{"compound": "rutile-type iridium oxide", "system": "-2.4% biaxial strain in the (001) plane", "method": "PBEsol", "lattice constant a [Å]": 4.364, "c-axis lattice parameter [Å]": 3.202, "density ρ [g/cm3]": 12.21, "mean nearest-neighbour distance [Å]": 1.923, "minimum distance from Ir to its nearest neighbors [Å]": 1.923, "d_max from Ir to its first coordination shell [Å]": 1.978, "experiment": "unstrained IrO2 (rutile, P42/mnm): a = 4.49, c = 3.14 Å; unstrained IrO2 (tetragonal, P42/mnm): density 11.66 g/cm³"}
{"compound": "CdCl2", "space_group": "R-3m", "method": "PBE+D3(BJ)", "lattice constant a [Å]": 3.848, "c-axis lattice parameter [Å]": 17.44, "density ρ [g/cm3]": 4.082, "mean nearest-neighbour distance [Å]": 2.648, "minimum distance from Cd to its nearest neighbors [Å]": 2.648, "d_max from Cd to its first coordination shell [Å]": 2.648, "experiment": "a = 3.854, c = 17.46 Å (hexagonal), density 4.047 g/cm³ (C19)"}
{"compound": "AlRu2Nb", "space_group": "No. 123", "method": "PBEsol", "lattice constant a [Å]": 3.080, "c-axis lattice parameter [Å]": 6.053, "density ρ [g/cm3]": 9.313, "mean nearest-neighbour distance [Å]": 2.642}
{"compound": "rock salt tin arsenide", "method": "PBEsol", "lattice constant a [Å]": 5.712, "density ρ [g/cm3]": 6.900, "mean nearest-neighbour distance [Å]": 2.856, "minimum distance from Sn to its nearest neighbors [Å]": 2.856, "d_max from Sn to its first coordination shell [Å]": 2.856, "experiment": "a = 5.7 Å (rock salt)"}
{"compound": "B2 rhodium aluminide", "system": "-0.5% uniaxial strain along [111]", "method": "PBEsol", "lattice constant a [Å]": 2.970, "density ρ [g/cm3]": 8.236, "mean nearest-neighbour distance [Å]": 2.561, "minimum distance from Rh to its nearest neighbors [Å]": 2.561, "d_max from Rh to its first coordination shell [Å]": 2.575, "strain averaged over the two transverse directions [%]": 0.130, "experiment": "unstrained RhAl (B2, Pm-3m): a = 2.981 Å; unstrained RhAl (Pm-3m): density 8.1 g/cm³ (X-ray)"}
{"compound": "CuAu-ordered Ga2PAs", "system": "-2% biaxial strain in the (001) plane", "method": "PBEsol", "lattice constant a [Å]": 3.844, "c-axis lattice parameter [Å]": 5.645, "density ρ [g/cm3]": 4.885, "mean nearest-neighbour distance [Å]": 2.369, "minimum distance from As to its nearest neighbors [Å]": 2.415, "d_max from As to its first coordination shell [Å]": 2.415}
{"compound": "AlBN2", "space_group": "No. 160", "system": "+0.8% biaxial strain in the (0001) plane", "method": "PBEsol", "lattice constant a [Å]": 2.870, "c-axis lattice parameter [Å]": 13.99, "density ρ [g/cm3]": 3.285, "mean nearest-neighbour distance [Å]": 1.647, "minimum distance from B to its nearest neighbors [Å]": 1.518, "d_max from B to its first coordination shell [Å]": 1.518}
{"compound": "zinc silicon nitride", "space_group": "No. 156", "system": "at 4.5 GPa", "method": "PBEsol", "lattice constant a [Å]": 3.019, "c-axis lattice parameter [Å]": 5.175, "density ρ [g/cm3]": 4.939, "mean nearest-neighbour distance [Å]": 1.771, "minimum distance from N to its nearest neighbors [Å]": 1.647, "d_max from N to its first coordination shell [Å]": 2.054}
{"compound": "CsCl-type GaRu", "method": "PBEsol", "lattice constant a [Å]": 2.989, "density ρ [g/cm3]": 10.62, "mean nearest-neighbour distance [Å]": 2.589, "minimum distance from Ga to its nearest neighbors [Å]": 2.589, "d_max from Ga to its first coordination shell [Å]": 2.589, "experiment": "a = 3.01 Å (diffraction)"}
{"compound": "GaScYN3", "space_group": "No. 156", "method": "PBEsol", "lattice constant a [Å]": 3.231, "c-axis lattice parameter [Å]": 7.685, "density ρ [g/cm3]": 5.870, "mean nearest-neighbour distance [Å]": 2.237, "minimum distance from Ga to its nearest neighbors [Å]": 2.183, "d_max from Ga to its first coordination shell [Å]": 2.215}
{"compound": "zinc-blende AlAs", "space_group": "F-43m", "system": "+2% biaxial strain in the (111) plane", "method": "PBEsol", "lattice constant a [Å]": 5.738, "density ρ [g/cm3]": 3.585, "mean nearest-neighbour distance [Å]": 2.463, "minimum distance from As to its nearest neighbors [Å]": 2.463, "d_max from As to its first coordination shell [Å]": 2.492, "relative change in the (111) interplanar spacing [%]": -1.046, "experiment": "unstrained AlAs (F-43m): density 3.729 g/cm³ (300 K); unstrained AlAs (zincblende, F-43m): a = 5.62 Å (298 K)"}
{"compound": "rock-salt ScN", "space_group": "Fm-3m", "method": "PBEsol", "lattice constant a [Å]": 4.465, "density ρ [g/cm3]": 4.399, "mean nearest-neighbour distance [Å]": 2.233, "mean separation ⟨d⟩ between nitrogen and its 6 closest neighbors [Å]": 2.233, "experiment": "a = 4.5 Å (rock salt), density 4.298 g/cm³ (X-ray)"}